compound, symmetry, system, method, remark, result, measured
C2H3N, P21/c, under 3 GPa, r2SCAN+D3(BJ), -, volume 8.3 Å³/atom, "C2H3N (P21/c) at ambient pressure: volume 9.72 Å³/atom (293 K, diffraction)"
Ru7Pt, Fmm2, uniaxial strain ε = -1% along [010], PET-MAD-S 1.6 (machine-learned potential), -, "energy relative to the unstrained cell 1.900 meV/atom; uniaxial stress, positive in tension -4.595 GPa", -
Zr4TiAl3, Fmmm, -, r2SCAN meta-GGA, -, lattice constant a 6.301 Å; lattice constant b 7.842 Å; lattice constant c 12.73 Å; density 5.215 g/cm³; mean distance to the nearest neighbour 2.942 Å, -
Ag2CdSiSTe3, Cm, -, PET-MAD-S 1.6 (machine-learned potential), without LO-TO splitting, highest zone-center phonon frequency 443 cm-1, -
MnFe3Co2Ni2, Amm2, under 10 GPa, r2SCAN meta-GGA, -, net magnetic moment 1.96 μB/atom, -
Y3Rh2ZnIn3, P-62m, -, DFT (PBEsol), -, volume 20.8 Å³/atom, -
Sr2MgTe3, P-3m1, "P3m1-type order, 17% pairs of dissimilar atoms", DFT-LDA, doubtful: it includes the strain energy of another functional's geometry, formation energy -1.41 eV/atom, -
SiBr4, I-43m, at 2 GPa, r2SCAN meta-GGA, -, hole mass (harmonic mean over directions) 1.163 m_e, -
Ba6Ni5O15, R32, -, optB88-vdW, -, net magnetic moment 0.08 μB/atom, -
Ti2RuNiBi2, I-42d, -, HSE06 hybrid DFT, -, elastic constant C33 219.5 GPa; elastic constant C44 51.39 GPa; Poisson's ratio (Hill average) 0.324; longitudinal speed of sound in a polycrystal 4.631 km/s; transverse speed of sound in a polycrystal 2.364 km/s; elastic Debye temperature 295.4 K, -
Ga5As2Sb3, I-4m2, +0.8% uniaxial strain along [110], r2SCANh, -, theoretical smallest direct gap 0.758 eV, -
In2AlGaS4, C2, -, DFT (PBEsol), -, volume 23.2 Å³/atom, -
FrKAlAgCl6, F-43m, -, HSE06 hybrid DFT, -, onset of strong absorption (10 per μm) 6.326 eV; reflectance at 589 nm 7.623 %; refractive index at 589 nm 1.763; extinction coefficient at 589 nm 0.000; refractive index at 193 nm 2.135; extinction coefficient at 193 nm 0.176, -
trirutile WV2O6, -, uniaxial strain ε = +1.5% along [100], HSE06 hybrid DFT, -, net magnetic moment 0.44 μB/atom, -
Cr3Os, Pm-3n, -, MACE-MPA-0 (machine-learned potential), -, volume 12.3 Å³/atom, volume 12.79 Å³/atom (diffraction)
Ba2WO5, Pnma, -, CAM-B3LYP, -, theoretical band gap 7.51 eV, "band gap 3.9 eV (powder, UV-vis diffuse reflectance)"
LiTiSn2O6, I4/m, -, SevenNet-0 (machine-learned potential), -, formation energy -1.76 eV/atom, -
NbOBrI2, C2/m, -, HSE06+D3(BJ), -, theoretical smallest direct gap 1.457 eV, -
Pd7Al, P-1, -, PET-MAD-S 1.6 (machine-learned potential), -, shear modulus (Hill average) 42.28 GPa; Young's modulus (Hill average) 117.2 GPa; Poisson's ratio (Hill average) 0.385; longitudinal speed of sound in a polycrystal 4.559 km/s; transverse speed of sound in a polycrystal 1.969 km/s; elastic Debye temperature 270.4 K, -
CoOF, P41212, udud magnetic order, HSE06 hybrid DFT, -, net magnetic moment 0.00 μB/atom, -
Ta5Nb5Mn2, Pmm2, "Pmm2-type order, 34% pairs of dissimilar atoms", MACE-MPA-0 (machine-learned potential), -, volume 17.0 Å³/atom, -
In3GaAl2As6, Cm, (001)-plane biaxial strain: -1.2%, HSE06 hybrid DFT, -, "theoretical smallest direct gap 1.277 eV; median energy of the optical transitions 4.804 eV; energy relative to the unstrained cell 3.286 meV/atom; mean in-plane stress, positive in tension -1.478 GPa", -
CsSnI2Br perovskite, P4/mmm, -, r2SCAN meta-GGA, -, hole mass (harmonic mean over directions) 0.048 m_e, -
LaPdSi2, Cmcm, -, DFT (PBEsol), without LO-TO splitting, highest zone-center phonon frequency 358 cm-1, -